We ran TPSS on vacancy-ordered double perovskite rubidium hexachlorozirconate (remark: doubtful) and found that its directionally averaged hole effective mass (harmonic mean) is 1.696 m_e.
We ran r2SCAN on 2H-zinc sulfide (uniaxial strain ∥ [0001]: -3%) and found that its directionally averaged hole effective mass (harmonic mean) is 0.454 m_e. When unstrained ZnS (P63mc) is measured, the hole mass is 1.4 m_e (along c, top).
When AlBN₂ [P4̄m2, no. 115] is calculated with TPSS (remark: doubtful), the directionally averaged hole effective mass (harmonic mean) is 0.901 m_e.
When the scandium indium nitride ScInN₂ [P4/mmm, no. 123] is calculated with PBEsol (remark: doubtful), the directionally averaged hole effective mass (harmonic mean) is 0.506 m_e.
When pyrite iron disulfide (pressurized to 15 GPa) is calculated with GLLB-SC (remark: doubtful), the directionally averaged hole effective mass (harmonic mean) is 1.782 m_e.
We ran PBE+D3(BJ) on CuAu-type InGaP₂ and found that its directionally averaged hole effective mass (harmonic mean) is 0.171 m_e.
When cubic strontium fluoride (pressurized to 10 GPa) is calculated with PBEsol (remark: doubtful), the directionally averaged hole effective mass (harmonic mean) is 1.946 m_e.
We ran vdW-DF-cx on TiSiC₂ [P4̄m2, no. 115] and found that its directionally averaged hole effective mass (harmonic mean) is 0.736 m_e.
When the scandium gallium nitride Sc₂GaN₃ [I4/mmm, no. 139] (uniaxial [001] strain of -4.5%, laterally clamped) is calculated with PBEsol (remark: doubtful: the gap is so narrow that the bands may be inverted), the directionally averaged hole effective mass (harmonic mean) is 0.364 m_e.
When the yttrium gallium nitride YGaN₂ [P4̄m2, no. 115] (+0.75% (110) biaxial strain) is calculated with LAK, the directionally averaged hole effective mass (harmonic mean) is 1.483 m_e, the elastic strain energy is 1.552 meV atom⁻¹ and the average in-plane stress (tensile positive) is 1.023 GPa.
When silicon carbide [P3m1, no. 156] (pressurized to 2.5 GPa) is calculated with PBE, the directionally averaged hole effective mass (harmonic mean) is 0.572 m_e. As measured, SiC (α, P63mc) at ambient pressure has a hole mass of 1 m_e (weighted average).
We ran PBEsol on GaAl₂P₂As [P3m1, no. 156] (at the lattice parameters of InAl₂P₂As) and found that its directionally averaged hole effective mass (harmonic mean) is 0.181 m_e.